Cs4AgF5 (I4) by r2SCAN -> net magnetization 0.0 μB/atom
monoclinic Li₃Ni₃TiO₈ (C2/m) by r²SCAN+U -> net magnetization 0.2 μB/atom
Cr2NiPt (I4/mmm) by PBE -> enthalpy of formation -0.2 eV atom⁻¹
tetragonal ReMn₃C (P4/mmm) by r2SCAN -> net magnetization 0.4 μB/atom
cubic Cs₆KO₂I (Fm3̄m) by r2SCAN -> net magnetization 0.0 μB/atom
tetragonal Rb₂MnPdCl₆ (P4/mmm) by r²SCAN+U -> mass density 3.60 g/cm^3, energy above the convex hull of competing phases 16 meV atom⁻¹, density of states at the Fermi level 0.08 per eV per atom
tetragonal ScZr₄NbAl₂ (I4/mmm) by r2SCAN -> atomic volume 20 Å3/atom
ilmenite AgSbO3 (R-3) by HSE06 -> computed energy gap 1.6 eV [measured: band gap = 2.5 eV (ilmenite, ceramic, 300 K, spectroscopic ellipsometry)]
orthorhombic BaPd₅Ge₃ (Cmcm), no spin by r2SCAN -> atomic volume 19 Å3/atom
rhombohedral K₂Mn₅F₁₂ (R3̄) by r²SCAN+U -> highest magnetic moment on any atom 4.29 Bohr magnetons, net magnetization 0.23 T, E(lowest non-FM order) − E(FM) -23 meV per magnetic atom
trigonal Ce₂LuCo₆ (P3̄m1), no spin by PBE -> mass density 10.19 g/cm^3, cohesive energy 5.01 eV atom⁻¹, density of states at the Fermi level 1.51 per eV per atom
rhombohedral ScCl₃ (scandium chloride) (R3̄) by HSE06 -> computed minimum direct band gap 5.37 eV